{"formula": "perovskite YRuO3", "case": "+1.6% (010) biaxial strain", "xc": "DFT-PBEsol", "density of states within about 0.4 eV of the Fermi level [states/eV per atom]": 0.585, "spin polarisation near the Fermi level [%]": -29.33, "largest spin moment on one atom [μB]": 0.553, "energy relative to the unstrained cell [meV/atom]": 6.706, "mean in-plane stress, positive in tension [GPa]": 5.858, "measured": "unstrained YRuO3 (Pnma): ordered moment 0.33 μB (for Ru, 1.7 K, neutron powder diffraction)"}
{"formula": "InSeF", "sg": "C2/m", "xc": "DD-RSH-CAM", "calculated smallest direct gap [eV]": 2.919}
{"formula": "Zr2TiNbN4", "sg": "P3m1", "xc": "DFT (LDA)", "volume [Å³ per atom]": 10.6}
{"formula": "palmierite-type barium orthovanadate", "case": "+1.5% uniaxial deformation along [1-100]", "xc": "DFT-r2SCAN", "volume [Å³ per atom]": 16.0, "measured": "unstrained Ba3V2O8 (R-3m): volume 15.88 Å³/atom (diffraction)"}
{"formula": "ScInSb2Se6", "sg": "Pm", "xc": "HLE16", "remark": "doubtful", "mean electronic relative permittivity": 9.739, "long-wavelength refractive index (mean over directions)": 3.121}
{"formula": "B5N3PAs", "sg": "Imm2", "case": "+4.5% (100) biaxial strain", "xc": "PET-OMAD-S (machine-learned potential)", "volume [Å³ per atom]": 8.8}
{"formula": "ε-indium(III) sulfide", "xc": "PET-OMat-S+D3(BJ) (machine-learned potential)", "energy relative to the C2/m structure [meV/atom]": -10.44}
{"formula": "TaTi2W3", "sg": "P4/mmm", "xc": "DFT (LDA)", "formation energy [eV per atom]": 0.00}
{"formula": "Pd3PtSn4", "sg": "Pm", "xc": "DFT-r2SCAN", "mean distance from Pd to its 10 nearest neighbours [Å]": 2.910, "mean distance from Pt to its 10 nearest neighbours [Å]": 2.909}
{"formula": "SrAu3Zn2", "sg": "P6/mmm", "xc": "optB88-vdW", "formation energy [eV per atom]": -0.50}
{"formula": "CsZnAs", "sg": "C2/m", "xc": "DFT-PBEsol", "remark": "doubtful", "hole mass (harmonic mean over directions) [m_e]": 0.285}
{"formula": "FePd2Cu", "sg": "Fmmm", "xc": "DFT-HSE06", "volume [Å³ per atom]": 13.7}
{"formula": "Sr4SnTe5", "sg": "R-3m", "xc": "r2SCAN+rVV10", "hole mass (harmonic mean over directions) [m_e]": 1.419}
{"formula": "SrCo3Ga2", "sg": "P6/mmm", "xc": "PBEsol+DMFT", "largest lasting moment of a d shell in the paramagnet [μB]": 0.641, "largest instantaneous moment of a d shell [μB]": 1.484, "mass enhancement of the quasiparticles": 2.374}
{"formula": "ordered Ga0.5Al0.5BP2", "sg": "Amm2", "case": "-2% (001) biaxial strain", "xc": "vdW-DF2", "lowest optical phonon at the zone centre (negative if imaginary) [cm⁻¹]": 110.0}
{"formula": "CsKScBiSe4", "sg": "P2/m", "xc": "WC", "calculated smallest direct gap [eV]": 1.708}
{"formula": "AgAlSnS4", "sg": "I-4", "case": "-0.8% (001) biaxial strain", "xc": "DFT (LDA)", "energy relative to the unstrained cell [meV/atom]": 0.363, "mean in-plane stress, positive in tension [GPa]": -0.290}
{"formula": "ZnCd2Se3", "sg": "P3m1", "xc": "DFT-HSE06", "volume [Å³ per atom]": 27.0}
{"formula": "wurtz-stannite Ag2CdSiS4", "case": "-2.4% (010) biaxial strain", "xc": "MACE-MPA-0+D3(BJ) (machine-learned potential)", "energy relative to the unstrained cell [meV/atom]": 4.170, "mean in-plane stress, positive in tension [GPa]": -1.242}
{"formula": "Ca4MgSe5", "sg": "R-3m", "xc": "DFT-HSE06", "calculated smallest direct gap [eV]": 3.764}
{"formula": "Hf3V3C5N", "sg": "P4/mmm", "xc": "DFT-HSE06", "remark": "doubtful", "spin polarisation near the Fermi level [%]": 47.96}
{"formula": "CsK2InCl6", "sg": "R3", "case": "-2% (0001) biaxial strain", "xc": "DFT-r2SCAN", "static dielectric constant": 5.4}
{"formula": "Ba2AlSbO6", "sg": "Fm-3m", "xc": "DFT-PBEsol", "bulk modulus [GPa]": 161}
{"formula": "ordered La5Mg0.5Cd0.5", "sg": "I4/mmm", "xc": "MACE-MPA-0 (machine-learned potential)", "elastic constant C44 [GPa]": 27.17, "Poisson's ratio (Hill average)": 0.227, "longitudinal speed of sound in a polycrystal [km/s]": 2.935, "transverse speed of sound in a polycrystal [km/s]": 1.744, "elastic Debye temperature [K]": 176.4}
{"formula": "Ca5NbO6", "sg": "C2/m", "case": "-1.2% uniaxial deformation along [100]", "xc": "HLE17", "density of states within about 0.4 eV of the Fermi level [states/eV per atom]": 0.545}
{"formula": "Pb3Hg3S4Se2", "sg": "P3m1", "xc": "DFT-PBEsol", "volume [Å³ per atom]": 30.8}
{"formula": "ordered PbSe0.8Te0.2", "sg": "C2/m", "case": "+0.75% uniaxial deformation along [001]", "xc": "DFT (LDA)", "volume [Å³ per atom]": 28.1}
{"formula": "CdIr2Sn2", "sg": "P-3m1", "case": "(0001) in-plane biaxial strain of +3%, no out-of-plane cell relaxation", "xc": "DFT-HSE06", "density of states within about 0.2 eV of the Fermi level [states/eV per atom]": 0.369, "energy relative to the unstrained cell [meV/atom]": 32.08, "mean in-plane stress, positive in tension [GPa]": 8.122}
{"formula": "Mg4CuAg3Al4", "sg": "P2/m", "xc": "DFT-r2SCAN", "density [g/cm³]": 4.702, "mean distance to the nearest neighbour [Å]": 2.719, "lattice constant a [Å]": 5.414, "lattice constant b [Å]": 5.298, "lattice constant c [Å]": 7.293, "β of the conventional cell [°]": 91.16}
{"formula": "ordered Nb0.5Ta0.5C", "sg": "R-3m", "xc": "DFT-PBEsol", "resistivity at 300 K [μΩ cm]": 18.0}
{"formula": "Y3BiO2S4", "sg": "Cm", "xc": "SevenNet-0 (machine-learned potential)", "formation energy [eV per atom]": -2.08}
{"formula": "Ga2Te3 (digallium tritelluride)", "sg": "I41md", "case": "+0.75% (001) biaxial strain", "xc": "DFT-r2SCAN", "strain normal to the (001) plane [%]": -0.337}